Experimentally, Cr2F5 (C2/c) has a volume of 12.87 Å³/atom (diffraction). We ran r2SCAN on Cr2F5 (P-1) and found that its volume per atom is 12.1 Å³ per atom.